Calculated properties

crystal  symmetry  method  remark  result  measured
Ba₄Ru₃O₁₀  Cmce, #64  HSEsol  in its own antiferromagnetic order  magnetic moment 0.00 μB per atom  -
perovskite potassium trifluorocobaltate(II)  Pm3̄m, #221  LAK  without LO-TO splitting  highest zone-center phonon 453 cm⁻¹  highest zone-centre phonon 423 cm⁻¹ (at room temperature, by infrared reflectivity, on a single crystal)
CuNb3O8  P21/c  BEEF-vdW  -  lattice constant a 7.673 Å; lattice constant b 5.099 Å; lattice constant c 15.587 Å; cell angle β 106.80 degrees  a = 7.536 Å (powder X-ray diffraction, on the paper's own axes)
CsCu2I3  Cmcm  r²SCAN-L  -  lattice constant a 10.132 Å; lattice constant b 13.393 Å; lattice constant c 6.296 Å  a = 10.505, b = 13.147, c = 6.072 Å (diffraction, on the paper's own axes)
rhombohedral TiF3  R-3c  LAK  -  spin moment of Ti 0.71 μB  -
Magnéli phase W₁₀O₂₉  -  B3LYP  -  magnetic moment 0.00 μB per atom  -
wurtzite beryllium monoxide  -  r²SCAN+D4  -  static dielectric constant 6.9  static permittivity 6.5 (298 K)
Y3Ga5O12  Ia-3d  RPBE  of the electrons alone, at long wavelengths  refractive index 2.04; birefringence 0.000  refractive index 1.93 (single crystal, at 633 nm)
NdAlGe  I41md  vdW-DF2  -  longitudinal speed of sound 4.32 km/s; transverse speed of sound 2.48 km/s; Debye temperature 282 K  -
hcp rhenium  P6₃/mmc, #194  HSE06+D3  -  volume 14.2 Å³ per atom  volume 14.71 Å³/atom (diffraction)
cubic sodium chlorate  -  r²SCAN  -  elastic constant C33 58.5 GPa; elastic constant C44 12.8 GPa; elastic constant C66 12.8 GPa  C44 11.6 GPa (cubic, single crystal, 298 K)
fcc calcium metal  -  PBE+D3  -  bulk modulus 18 GPa  bulk modulus 17.16 GPa (298 K)